[vdW-DF2] In6S7 (P21/m): mean atomic volume = 26.4 A^3/atom [lab value: volume 22.86 Å³/atom (diffraction)]